At the DFT (r2SCAN) level, trigonal Al3Mn4V2(11-21) [P-3m1] shows an E_vac − EF of 4.26 eV.
At the diffusion Monte Carlo on cohesion (with LDA's fixed nodes, against r2SCAN+rVV10) level, S [P3221] shows a DMC correction to E_coh of -0.24 eV per atom.
According to DFT (r2SCAN), Mg2SeS [P-4m2] has an average volume per atom of 24.4 Å³ per atom.
According to r2SCAN+rVV10, matlockite-type GdOCl has an incompressibility of 88 GPa.
According to PBEsol+DMFT at 600 K with a fixed double counting, paramagnetic, cubic PbCo6La12 [Im-3] has a DMFT spectral gap in the paramagnetic state of 0.0 eV, an effective mass enhancement from dynamical mean-field theory of 1.21, a DMFT Sommerfeld coefficient Cel/T per formula unit of 25.6 mJ/(mol K²), a maximum DMFT instantaneous local moment √⟨m_z²⟩ of 1.44 Bohr magnetons and a maximum persistent local magnetic moment along one axis in the paramagnetic state (DMFT) of 0.16 Bohr magnetons.
At the r2SCAN+U level, monoclinic Fe2P3O10 [P21/m] shows an incompressibility of 111 GPa.
At the BEEF-vdW level, tetragonal In3Tm2 [P4/m] (compare: mixture) shows an energy of formation ΔEf at the BEEF-vdW level of -0.367 eV per atom, a σ(ΔEf) over the BEEF-vdW ensemble of 0.084 eV per atom, an ensemble uncertainty of the reaction energy for formation from the competing phases of 14 meV atom⁻¹ and a fraction of the ensemble in which it is lower in energy than the mixture of competing phases of 30 %.
According to DFT (r2SCAN), tetragonal Ti2ZrGe [P42/n] has an average volume per atom of 18.5 Å³ per atom.
At the r2SCAN+DMFT at 600 K with a fixed double counting level, Fe3Al2 [R-3m] shows a smaller of the magnetic-ion shares of the valence and conduction band edge states in DMFT, taken as 0 when no gap exists or a wide band sets it of 0.00 %.
According to DFT (r2SCAN), tetragonal TiOF2 [P4/mmm] has a formation enthalpy of -3.46 eV per atom.
According to DFT (r2SCAN), Hf5Si3 [P63/mcm] has a ρ_calc of 11.06 g/cm³, a signed distance to the hull of all other phases (positive above) of 38 meV atom⁻¹, an energy of cohesion of 6.51 eV per atom and a total density of states (TDOS) at EF of 0.36 per eV per atom. Measurements on it find a density of 10.8 g/cm³ (D8_8, possibly stabilised by C, N, O or B impurities, X-ray density).
According to DFT (r2SCAN), orthorhombic Au3Rh3Sc2(111) [Pmmm] has a γ_surf of 1.80 J/m^2.
At the hybrid DFT (HSE06) level, monoclinic SiTeS [C2/m] shows a theoretical band gap of 1.87 eV.
According to r2SCAN+rVV10, triclinic C18H5BO2NSClF10(011) [P-1] has a γ_surf of 0.11 J/m^2.
At the diffusion Monte Carlo on cohesion (with LDA's fixed nodes) level, orthorhombic CaLiBO3 [Pbca] shows an E_coh (DMC) of 5.857 eV per atom.
According to DFT (r2SCAN), orthorhombic Al2Te2Se [Imm2] has an average volume per atom of 30.6 Å³ per atom.
According to hybrid DFT (HSE06), orthorhombic Cu5CsS3 has a theoretical smallest direct band-gap energy Eg,dir of 1.26 eV and a theoretical band gap in the presence of spin-orbit coupling of 1.24 eV. When Cu5CsS3 (Pmma) is measured, the band gap is 1.41 eV (UV-vis diffuse reflectance).
According to derived from the RPA on the volume (on r2SCAN's orbitals), orthorhombic SnCu2Th2 [Cmmm] has a thorium mass per unit volume (RPA) of 6.75 g/cm³.
According to DFT (r2SCAN), the (211) surface of Ni3Si [Pm-3m] (no spin) has an E_vac − EF of 4.79 eV.
According to evGW0, orthorhombic AlLiSe2 [Pna21] has a theoretical band gap of 5.21 eV. When AlLiSe2 (Pna21) is measured, the band gap is 3.6 eV (powder, optical band gap).
According to DFT (r2SCAN), the (100) surface of TaGe [P213] has an E_vac − EF of 4.22 eV.
At the DFT (r2SCAN) level, monoclinic CuZr2As [P21/m] shows a net magnetic moment μ of 0.00 μB/atom.
According to DFT (r2SCAN), monoclinic Ti7Ga2O6(20-1) [C2/m] has a γ_surf of 1.21 J/m^2.
According to DFT (r2SCAN), Y15C19 [P4/mnc] has a ρ_calc of 5.01 g/cm³, a signed distance to the hull of all other phases (positive above) of 4 meV atom⁻¹, an energy of cohesion of 6.54 eV per atom and a total density of states (TDOS) at EF of 0.25 per eV per atom.